Compound, Symmetry, Case, measured, Theory, Remark, Result
1T-NiTe2, P-3m1, "-3% uniaxial strain along [0001], other dimensions held", -, DFT-LDA, without LO-TO splitting, highest phonon wavenumber at q = 0 (without LO–TO splitting) 232 cm^-1
ScGa2AlN4, "Pm, #6", -, -, HSE03, -, calculated energy band gap 3.60 eV
Mn3Ag4ZnO8, C2/m, -, -, r2SCAN meta-GGA, -, "calculated band gap on the k-point mesh, which may exceed the true gap (0 if below 0.1 eV) 0.00 eV"
AgCu2Al, "F-43m, #216", -, -, DFT (PBEsol), -, mean atomic volume 13.5 Å³/atom
cubic perovskite calcium stannate, "Pm-3m, #221", -, "CaSnO3 (perovskite, Pnma): optical gap 4.44 eV", HSE06@PBE, -, calculated energy band gap 3.94 eV
NaLi2Sc3N3Cl3, "Cm, #8", -, -, r²SCAN+rVV10, -, mean atomic volume 14.7 Å³/atom
TiSiO4 (titanium orthosilicate), "Cmmm, #65", -, -, PW91, -, hole effective mass m_h* harmonically averaged over directions 1.798 m0
Ga3P2As, "P3m1, #156", pressure: 2 GPa, -, DFT (PBEsol), -, lowest zone-center optical phonon frequency (negative if imaginary) 58.76 cm^-1; average ε_∞ 11.34; mean long-wavelength refractive index 3.368
Mg2CdZnO4, "P4/mmm, #123", uniaxial strain ε = +2% along [110], -, DFT (PBE), -, mean atomic volume 11.2 Å³/atom
MgCdZn2Se4, "P3m1, #156", -, -, DFT (PBE), -, formation energy -0.80 eV atom⁻¹
WC-type chromium monocarbide, "P-6m2, #187", -3% (0001) biaxial strain, -, MACE-MPA-0 (machine-learned potential), -, lowest zone-center optical phonon frequency (negative if imaginary) 448.9 cm^-1
SMoO6, P4212, -, SMoO6 (C2/c): volume 14.02 Å³/atom (diffraction), MACE-MPA-0 (machine-learned potential), -, mean atomic volume 14.8 Å³/atom
CuZr, Cm, "+2.4% biaxial strain in the (100) plane, other dimensions held", -, DFT (PBE), -, density of states N(E) averaged over approximately E_F ± 0.2 eV 1.020 states/eV per atom
chalcopyrite AgAlSe2, I-42d, on the lattice of AgGaSe2, -, DFT (PBE), -, hole effective mass m_h* harmonically averaged over directions 0.365 m0
rutile hafnium oxide, -, -, "HfO2 (monoclinic, P21/c): band gap 5.7 eV", HSEsol, -, calculated energy band gap 5.59 eV
ThPtPb, "P-62m, #189", -, -, AM05, doubtful: it includes the strain energy of another functional's geometry, formation energy -0.72 eV atom⁻¹